r²SCAN+U run on Ca₂FeOsO₆ [No. 29] finished: calculated smallest valence-to-conduction band separation at the same k-point = 1.30 eV, calculated fundamental gap including spin–orbit effects = 0.89 eV; vs experimental value: Ca2FeOsO6 (P21/c): band gap 1.2 eV